First-principles data

Calculations on fergusonite lanthanum niobate (space group C2/c) (ε_biax = +2.4% in the (001) plane, all other strains zero) with DD-PBE0 yield a theoretical bandgap energy of 6.14 eV. Experimentally, unstrained LaNbO4 (monoclinic fergusonite, C2/c) has a band gap of 4.35 eV (powder, UV-vis diffuse reflectance).

Calculations on In3Al2P4Bi (space group R3m) with DFT (r2SCAN) (remark: doubtful: the gap is so narrow that the bands may be crossed or inverted) yield a theoretical bandgap energy of 0.09 eV.

With HSE03, we obtain for Sn2Ge7Si (space group P1) a theoretical bandgap energy of 0.45 eV.

Calculations on KIF2 (space group P63/mmc) (ε_biax = +3% in the (10-10) plane, all other strains zero) with WC yield a theoretical bandgap energy of 1.47 eV.

With hybrid DFT (HSE06), we obtain for rock-salt barium oxide ((110) in-plane biaxial strain of +1%) a theoretical bandgap energy of 3.34 eV. As measured, unstrained BaO (Fm-3m) has a band gap of 3.95 eV.

With hybrid DFT (HSE06), we obtain for double perovskite barium indium tantalate a theoretical bandgap energy of 5.94 eV.

Calculations on Cr2Ta3 (space group I4/mmm) with SCAN yield a theoretical bandgap energy of 0.00 eV.

With HISS, we obtain for BiSb3Te6 (space group Cm) a theoretical bandgap energy of 0.50 eV. In experiments on BiSb3Te6 (alloy, R-3m), the band gap is 0.17 eV (FTIR absorption edge).

With HSE12s, we obtain for Cu3TaS2Te2 (space group Cmm2) a theoretical bandgap energy of 1.89 eV.

With hybrid DFT (HSE06), we obtain for Al7AgY2 (space group P-4m2) a theoretical bandgap energy of 0.00 eV.

Calculations on nickel germanide (NiGe) (space group I41/amd) with DFT (r2SCAN) yield a theoretical bandgap energy of 0.00 eV.

Calculations on Ru2YLaGe2Si4 (space group Amm2) with DFT (r2SCAN) yield a theoretical bandgap energy of 0.00 eV.